DFT results

compound & symmetry & system & functional & calculated smallest direct gap [eV] & experimental value \\
\hline
InGa3N4 & Amm2 & -2% biaxial strain in the (001) plane & DD-r2SCANH & 2.111 & InGa3N4 (alloy, P63mc): band gap 2.55 eV (film, 105 nm, 295 K, optical transmission) \\